CdSe2TeZn2 (Cm), Cl incorporated on the Se sublattice (Cl_Se) (next to 4 Zn), substituted fraction x = 1/12 / HSE / computed maximum gap around the Fermi energy: 1.676 eV / computed energy gap between occupied and unoccupied states: 0.000 eV
As2Se3 (arsenic triselenide) (P-3m1), free-standing 2D crystal, 1 ML / PBEsol+D3(BJ) / electron affinity (EA): 4.45 eV
Ga4LaNiRu2 (R-3m), (10-10) surface, 6.0 Å thick film / r²SCAN+rVV10 / electron work function: 3.98 eV
BaCa2Sn (Cmcm), (001) surface, 9.0 Å film / HSE (remark: doubtful: it includes the strain energy of another functional's geometry) / surface energy per unit area: 0.60 J/m^2
ScTe (scandium monotelluride) (P4/nmm) / r²SCAN / lattice parameter a: 4.028 angstrom / c: 6.301 angstrom
AuBaCuP4 (Fdd2) / r²SCAN (remark: doubtful) / electron band mass: 0.31 m0
HfZrCSi (P4/mmm), (110) surface, 10.0 Å film / MS-B86bl (remark: doubtful: it includes the strain energy of another functional's geometry) / surface energy per unit area: 0.85 J/m^2
Ag2Cr3S8Ta (R-3m), neutral Cr antisite on the Ag site (Cr_Ag), 28 atoms per supercell, pure elements as reference / r²SCAN+rVV10 (remark: doubtful: it includes the strain energy of another functional's geometry) / formation energy E_f: -0.60 eV
trirutile-type magnesium tantalate, Ni incorporated on the Mg sublattice (Ni_Mg), substituted fraction x = 1/4 / HISS / computed maximum gap around the Fermi energy: 5.221 eV / computed energy gap between occupied and unoccupied states: 5.221 eV / net spin magnetisation per cell: 2 Bohr magnetons / maximum spin magnetic moment on a single atom: 1.786 Bohr magnetons; vs experiment: MgTa2O6 (P42/mnm): optical gap 4.28 eV (at an unstated temperature, from the absorption edge in transmission, on a single crystal)
NSc2 (P6_3mc), (11-20) surface, 9.6 Å thick film / optB88-vdW / electron work function: 2.38 eV
BeCd2SeTe2 (Imm2), (010) surface, 4.3 Å film / HSE / ionization potential: 5.36 eV
trirutile zinc tantalate, (001) surface, 13.7 Å thick film / OFR2 / ionization potential: 7.15 eV
Co2Ge2Pd (P4/mbm), (100) surface, 13.6 Å thick film / r²SCAN (remark: doubtful) / mean density of states in a window of roughly ±0.2 eV centred on EF: 0.557 states/eV per atom / spin polarization near EF: -7.00 % / maximum spin magnetic moment on a single atom: 1.743 Bohr magnetons
Ag2HgS3SnTe (Cm) / HSE / electron band mass: 0.11 m0
Cd2MgSe3 (C2/m), (110) surface, 11.2 Å thick film / HSE / electron affinity (EA): 3.79 eV
CuLa3Pd8 (Cm), neutral Pd-site vacancy (V_Pd) (site 1 of 4), periodic cell with 36 atoms / r²SCAN / average outward breathing displacement of the defect's nearest neighbours: 0.032 angstrom / greatest distance moved by any host atom: 0.631 angstrom
Cr2Pd2C (R-3m), (10-11) surface, 4.8 Å film / HSE / mean density of states in a window of roughly ±0.2 eV centred on EF: 0.311 states/eV per atom / spin polarization near EF: 69.23 % / maximum spin magnetic moment on a single atom: 3.098 Bohr magnetons
GaAlAs2 (Cm) / r²SCAN / mean density of states in a window of roughly ±0.4 eV centred on EF: 0.345 states/eV per atom
3R-silver gallium oxide, Cr incorporated on the Ga sublattice (Cr_Ga), 14.3% Cr doping / HLE16 / net spin magnetisation per cell: 3.001 Bohr magnetons / maximum spin magnetic moment on a single atom: 3.282 Bohr magnetons
Ba3MgNbO9Ta (P3m1), neutral Nb self-interstitial (Nb_i), 30 atoms per supercell, pure elements as reference / r²SCAN+D3(BJ) (remark: doubtful: it includes the strain energy of another functional's geometry) / formation energy E_f: 6.74 eV
La4O10PbSn (P2/m) / HSE / G_VRH: 66.50 GPa / modulus of elasticity (Hill average): 174.4 GPa / excess enthalpy over a mechanical mixture of Pbam La2SnO5 and Pbam La2PbO5: 1.683 meV per atom / νH: 0.311 / polycrystalline P-wave velocity: 5.558 km s⁻¹ / transverse sound velocity vt of the polycrystalline aggregate: 2.910 km s⁻¹
rhombohedral BaTiO3 (R3m) / HSE / computed maximum gap around the Fermi energy: 4.113 eV / computed energy gap between occupied and unoccupied states: 4.113 eV; vs experiment: BaTiO3 (P4mm): band gap 3.3 eV (n-type)
AsBSi2 (I-42d) / PET-MAD-S 1.6 (machine-learned potential) / cell volume per atom: 16.2 A^3/atom
FeNiTi4, film with its surfaces parallel to the (110) planes, roughly 8 Å in thickness, outermost Fe sites occupied by Cr / GGA-PBEsol / mean density of states in a window of roughly ±0.2 eV centred on EF: 1.211 states/eV per atom